Within LAK, SiSn (Cm) (-1.5% biaxial strain in the (001) plane) is found to have a theoretical band gap of 0.00 eV.

double perovskite Ca₃WO₆ (at 4.5 gigapascals) was studied in DFT-HSE06, where its theoretical band gap equals 4.77 eV. Experiment gives Ca3WO6 (P21/c) at ambient pressure a band gap of 3.6 eV (powder, diffuse reflectance).

Within DFT-HSE06, hexagonal CsVCl₃ is found to have a theoretical band gap of 3.14 eV.

SeO3 (P-421c) (at 2 GPa) was studied in DFT (LDA), where its theoretical band gap equals 2.51 eV.

Ti₂N₂O (No. 36) was studied in evGW@r2SCAN, where its theoretical band gap equals 4.26 eV.

Within SCAN+rVV10, 2H delafossite CuAlO₂ ((101̄0) in-plane biaxial strain of +1.5%, no out-of-plane cell relaxation) is found to have a theoretical band gap of 2.02 eV.

pseudocubic CdIn₂Se₄ (at the lattice parameters of MgIn₂Se₄) was studied in mTASK, where its theoretical band gap equals 2.30 eV. Experimentally, unstrained CdIn2Se4 (α, P-42m) has a band gap of 1.55 eV (indirect, photoconductivity).

Within DFT-r2SCAN, L21 MnIr₂Si is found to have a theoretical band gap of 0.00 eV.

LaInS₂ (No. 166) (at 1 gigapascals) was studied in r2SCANh, where its theoretical band gap equals 2.18 eV.

Within DFT-PBEsol, Co₃Al₄ (No. 139) (under biaxial strain of +1.5% in the (001) plane) is found to have a theoretical band gap of 0.00 eV.

AgCdGaTe₂Se (No. 9) (under biaxial strain of +1.5% in the (100) plane) was studied in DFT-PBEsol (remark: doubtful: the gap is so narrow that the bands may be crossed or inverted), where its theoretical band gap equals 0.09 eV.

Sc₃Ga₃WO₁₂ (No. 146) was studied in DFT-HSE06, where its theoretical band gap equals 4.91 eV.

Cd₃AsCl₃ (No. 6) was studied in DFT-PBEsol, where its theoretical band gap equals 0.72 eV.

An isolated sheet of CdBr₂ was studied in HSE06@PBE, where its theoretical band gap equals 4.40 eV.

BiF₃ (No. 194) (at 7.5 gigapascals) was studied in r2SCANh, where its theoretical band gap equals 6.90 eV.

ordered Ba₀.₅Sr₀.₅ZnSn (No. 164) (under biaxial strain of -2.4% in the (0001) plane) was studied in DFT (LDA), where its theoretical band gap equals 0.00 eV.